formula, space group, case, functional, remark, result, observed
β-diplatinum silicide, -, "substitutional aluminum on the platinum site (11-fold site), 16.7% Al-doped", DFT-HSE06, -, density of states within about 0.4 eV of the Fermi level 0.166 states/eV per atom, -
MoS8SnW2, Pmm2, "substitutional antimony on the tungsten site (site 1 of 2), 1 out of 4", r2SCAN+D3(BJ), -, lattice constant a 3.338 Å; lattice constant b 12.05 Å; lattice constant c 5.995 Å; mean distance from the doped site to its 6 nearest neighbours 2.594 Å; change in volume per atom 4.367 %, -
CaScAu4Al2, R-3m, "neutral Sc-on-Ca antisite, 32-atom cell, from the pure elements", DFT-PBEsol, -, formation energy -0.2 eV, -
PdSr2, I4/mcm, "(101) facet, slab thickness = 12.7 Å", DFT-PBEsol, -, density of states within about 0.2 eV of the Fermi level 0.570 states/eV per atom, -
Gd2O3 (gadolinia), -, "(0001)-cut slab, thickness ≈ 12 Å, S substituted for the outermost O", DFT-PBEsol, -, ionization potential 7.3 eV, -
HfNbZn2, P4/mmm, "substitutional tantalum on the hafnium site, 1 out of 8", DFT (LDA), doubtful: it includes the strain energy of another functional's geometry, substitution energy 0.4 eV, -
FeLaSi2, Cmcm, -, DFT-HSE06, -, density of states within about 0.2 eV of the Fermi level 0.346 states/eV per atom, -
NbSi2 (niobium disilicide), P3112, "substitutional tungsten on the niobium site, 1 out of 9", DFT-r2SCAN, -, substitution energy 0.9 eV, -
AgInSe2 (silver indium selenide), Pna21, "(010) facet, slab thickness = 4.3 Å", PBEsol+D3, -, calculated smallest direct gap 1.742 eV, "bulk AgInSe2 (chalcopyrite, I-42d): band gap = 1.22 eV (13 K, optical absorption)"
Ag3RbTe2, C2/m, "(110) facet, slab thickness = 4.3 Å", DFT-HSE06, -, ionization potential 4.8 eV, -
CuRh4, I4/m, "(110) facet, slab thickness = 8.4 Å", HISS, -, density of states within about 0.2 eV of the Fermi level 0.736 states/eV per atom, -
C4HfTa3, Cmmm, -, DFT-PBEsol, -, density of states within about 0.4 eV of the Fermi level 0.287 states/eV per atom, -
Al8CaMg3, P3m1, "substitutional germanium on the aluminum site (site 4 of 4), 1 out of 24", HSE12, -, density of states within about 0.4 eV of the Fermi level 0.350 states/eV per atom, -
AgCl6Tl2V, -, "(10-10)-cut slab, slab thickness of about 12 Å, indexed in the ordered cell, Cl atoms nearest the surface replaced with I", DFT-HSE06, -, magnetic moment 0.2 μB/atom, -
AgHfTa, P4/nmm, -, DFT-HSE06, -, density of states within about 0.2 eV of the Fermi level 0.627 states/eV per atom, -
Ga6InP7, P1, "neutral phosphorus vacancy defect (site 3 of 4), relative to the pure elements, supercell of 28 atoms", DFT-PBEsol, -, formation energy 3.5 eV, -